According to vdW-DF3-opt2, PtHg2 in P4/mmm has a volume of 22.4 Å³ per atom. In the lab, PtHg2 (P4/mmm) shows a volume of 21.33 Å³/atom (diffraction).

At the PBE0 level, scheelite-type SrMoO4 in No. 88 shows a static dielectric constant of 9.5. When it is measured, the static permittivity is 9.49 (ceramic, microwave frequency).

According to DFT-PBEsol, anti-ReO3 Cu3N has a volume of 13.3 Å³ per atom. Experiment gives it a volume of 13.87 Å³/atom (diffraction).

At the vdW-DF-cx level, Mn3Sn in No. 194 shows an elastic constant C33 of 256 GPa, an elastic constant C44 of 35.8 GPa and an elastic constant C66 of 71.3 GPa. Measurements on it find a C33 of 165.3 GPa (hexagonal kagome, antiferromagnetic, single crystal, 300 K, resonant ultrasound spectroscopy), a C44 of 52 GPa (hexagonal kagome, antiferromagnetic, single crystal, 300 K, resonant ultrasound spectroscopy) and a C66 of 50.8 GPa (hexagonal kagome, antiferromagnetic, single crystal, 300 K, resonant ultrasound spectroscopy).

At the BEEF-vdW level, Sn4As3 in No. 166 shows a lattice constant a of 4.189 Å and a lattice constant c of 37.699 Å. In the lab, it shows a = 4.09, c = 36.06 Å (laitakarite type).

At the HSEsol level, Nb5Ge3 in I4/mcm shows a magnetic moment of 0.00 μB per atom.

At the DFT-r2SCAN level, Tl2Cd2(SO4)3 in P213 shows a volume of 14.8 Å³ per atom. In experiments on it, the volume is 14.89 Å³/atom (295 K, diffraction).

According to revPBE, cubic spinel CdCr2O4 (remark: of the electrons alone, at long wavelengths) has a refractive index of 2.46 and a birefringence of 0.000.